{"formula": "Pb2InTaO6", "sg": "P4/mmm", "xc": "MACE-MPA-0 (machine-learned potential)", "V/N [Å³/atom]": 14.3}
{"formula": "TaAlYKO6", "sg": "P4mm, No. 99", "xc": "MACE-MPA-0 (machine-learned potential)", "V/N [Å³/atom]": 12.1}
{"formula": "cubic perovskite strontium titanate", "xc": "revTPSS", "V/N [Å³/atom]": 12.1, "observed": "volume 11.85 Å³/atom (diffraction)"}
{"formula": "tungsten mononitride", "sg": "P63mc, No. 186", "xc": "LDA", "V/N [Å³/atom]": 11.3, "observed": "WN (P-6m2): volume 10.23 Å³/atom (diffraction)"}
{"formula": "CdZnSe2", "sg": "P-4m2", "xc": "r²SCAN", "V/N [Å³/atom]": 25.5}
{"formula": "Cr2SbTe", "sg": "P-6m2", "case": "-2.4% biaxial strain in the (0001) plane", "xc": "SevenNet-0 (machine-learned potential)", "V/N [Å³/atom]": 21.4}
{"formula": "Ti2WCN2", "sg": "P3m1", "xc": "MS2", "V/N [Å³/atom]": 9.8}
{"formula": "YSc2Al2N5", "sg": "R3m", "case": "-0.75% biaxial strain in the (10-10) plane", "xc": "GGA-PBE", "V/N [Å³/atom]": 10.8}